GeN2OSi (space group Cm), -1.5% uniaxial deformation along [010] by PET-OMAD-S+D3(BJ) (machine-learned potential) -> E(ε) − E(0) 1.861 meV atom⁻¹, uniaxial stress (+ tensile, − compressive) -3.078 GPa
CPtSiSn (space group P3m1), biaxially strained by -0.75% in the (0001) plane by rev-vdW-DF2 -> lattice constant a 3.240 Å, length of lattice vector c 14.14 Å, density 9.138 g/cm³, mean nearest-neighbour distance 2.136 Å, shortest Sn nearest-neighbour distance 2.150 Å, first-shell Sn bond distance (max.) 2.220 Å
ordered Sn0.5Ge0.5Te (space group Cm), sheared by +1.2% between the [001] and [010] axes by DFT (LDA) -> E(ε) − E(0) 0.500 meV atom⁻¹, shear stress σ_s 0.468 GPa
AgO3Ta (space group R-3c) by DFT (r2SCAN) -> cell volume per atom 12.2 Å^3/atom [measured: AgO3Ta (R3c): volume = 12.10 Å³/atom (diffraction)]
WZ AsIn by revPBE -> cell volume per atom 30.1 Å^3/atom [measured: AsIn (F-43m): volume = 27.79 Å³/atom (diffraction)]
ordered In0.5Ga0.5As0.5Sb0.5 (space group Pmm2), biaxially strained by +1.5% in the (010) plane by DFT (r2SCAN) -> cell volume per atom 29.3 Å^3/atom
monoclinic InSe (space group C2/m), biaxially strained by +0.75% in the (010) plane by PBE+D3 (remark: doubtful: it relaxed to a cell whose proportions differ from the given one's by over 8%) -> E(ε) − E(0) 0.736 meV atom⁻¹, average in-plane stress (σ_xx + σ_yy)/2 (tensile > 0) 0.555 GPa
RuS2 (space group P6_3/mmc) by DFT (LDA) -> cell volume per atom 16.5 Å^3/atom [measured: RuS2 (Pa-3): volume = 14.72 Å³/atom (diffraction)]
Rb2HgF4 (space group I4/mmm) by DFT (r2SCAN) -> lattice constant a 4.589 Å, length of lattice vector c 13.76 Å, density 5.128 g/cm³, mean nearest-neighbour distance 2.391 Å, shortest Hg nearest-neighbour distance 2.255 Å, first-shell Hg bond distance (max.) 2.294 Å [measured: a = 4.556 Å (single crystal, single-crystal diffraction)]
WMo (space group R3), -2.4% biaxial strain in the (10-10) plane by EAM (force field) -> E(ε) − E(0) 26.75 meV atom⁻¹, average in-plane stress (σ_xx + σ_yy)/2 (tensile > 0) -10.84 GPa
orthorhombic LaO3Sc by DFT-PBE -> density 5.672 g/cm³, mean nearest-neighbour distance 2.171 Å, lattice constant a 5.843 Å, b lattice parameter 8.151 Å, length of lattice vector c 5.700 Å, shortest distance between scandium and a neighbouring atom 2.114 Å [measured: density = 5.786 g/cm³ (perovskite, from unit-cell volume), a = 5.794, b = 8.095, c = 5.678 Å (295 K, on the paper's own axes)]
MoNbSe2Te2 (space group P3m1) by rev-vdW-DF2 -> cell volume per atom 23.5 Å^3/atom